r2SCAN predicts that K3Ba2F8 in Cmmm has a net magnetization of 0.08 μB/atom.
r2SCAN gives CoMoW in Fddd, no. 70 a L* (CIELAB colour) of 82, a redness (a*) of 0.00, a yellowness (b*) of 3 and a chroma C* of 3.
r2SCAN+U gives NbPuO6 in R-3, no. 148 a net magnetization of 0.00 μB/atom.
r2SCAN predicts that Ni2ZnSi2 in P-3m1 has an absolute value of the nuclear quadrupole coupling constant of zinc of 26.0 MHz, a highest zero-field quadrupole resonance frequency of the Zn nuclei of 7.79 MHz, a principal EFG component V_zz at the Si site of -4.35 ×10²¹ V/m² and a quadrupole asymmetry parameter for silicon of 0.00.
r2SCAN+U gives MnTiP2O8 in R3, no. 146 a mean atoms-in-molecules (AIM) charge on Mn of 1.64 e, a mean atoms-in-molecules (AIM) charge on Ti of 2.49 e, a mean atoms-in-molecules (AIM) charge on P of 3.90 e and a mean atoms-in-molecules (AIM) charge on O of -1.49 e.
r2SCAN predicts that Pu2CuBaN4 in Cmcm, no. 63 has a ħω_p of 0.97 eV, a root-mean-square Fermi velocity of 1.91 ×10⁵ m/s, a ρ_0λ product of 108 ×10⁻¹⁶ Ω m², a smallest principal plasma frequency of 0.55 eV, a largest principal value of ω_p of 1.21 eV and a product of resistivity and electron mean free path along the most favourable axis of 67.1 ×10⁻¹⁶ Ω m².
r2SCAN gives Zn5Ir2Ca5 in C2/m, no. 12 an ε′(633 nm) of -4.0 and an ε″(633 nm) of 11.
r2SCAN predicts that Al5CuPt6 in Immm, no. 71 has a reflectance dip wavelength of 550 nm and a R_min at the reflectivity dip of 42 %.
r2SCAN+U gives yttrium chromate(V) in P2_1/c, no. 14 a T_Curie of 15 K, a mean-field ordering temperature of 21 K, a Curie–Weiss temperature of 21 K, a bandwidth of spin-wave excitations of 18 meV, a stiffness constant D in the magnon dispersion E = Dq² of 32 meV Å² and an exchange stiffness parameter of 0.18 pJ/m. Experiment gives YCrO4 (I41/amd) a Curie temperature of 9.2 K (by magnetic susceptibility).
r2SCAN shifted to the HSE06 gap + SOC gives SbAtBr2 in C2/m, no. 12 a static index of refraction (electronic only) of 2.76, an ε_∞ of 7.61, a 589 nm refractive index of 3.59, a Δn (long-wavelength limit) of 0.482, an optical anisotropy Δn (589 nm) of 1.291 and a direct absorption onset at α = 1 μm⁻¹ of 1.87 eV.
r2SCAN+rVV10 predicts that C12H16N3O2 in C2/c has a depth of the other spin channel's band edge below the valence band maximum of 1.37 eV and an opposite-spin CBM relative to the overall CBM of 0.51 eV.
r2SCAN+rVV10 predicts that MnAgCs2Se4 in Fddd, no. 70 has a ħω_p of 0.47 eV, a root-mean-square Fermi velocity of 1.79 ×10⁵ m/s, a ρ_0λ product of 427 ×10⁻¹⁶ Ω m², a smallest principal plasma frequency of 0.31 eV, a largest principal value of ω_p of 0.62 eV and a product of resistivity and electron mean free path along the most favourable axis of 264 ×10⁻¹⁶ Ω m².
r2SCAN gives YSe2 in P4/nmm a ħω_p of 5.41 eV, a root-mean-square Fermi velocity of 13.9 ×10⁵ m/s, a ρ_0λ product of 23.4 ×10⁻¹⁶ Ω m², a smallest principal plasma frequency of 0.24 eV, a largest principal value of ω_p of 6.63 eV and a product of resistivity and electron mean free path along the most favourable axis of 15.6 ×10⁻¹⁶ Ω m².
r2SCAN+rVV10 gives ZrAg4Se4 in I-42m, no. 121 an energy offset between the first and second valence bands of 0.02 eV.
r2SCAN+rVV10 predicts that In2GePo in I-42d, no. 122 has a N(E_F) including spin-orbit coupling of 0.00 per eV per atom.
r2SCAN predicts that Ga6Au12Ba in R-3m, no. 166 has an energy width ΔE of the hyperbolic window of 0.00 eV and an average interband ε₂ between 800 and 2500 nm of 60.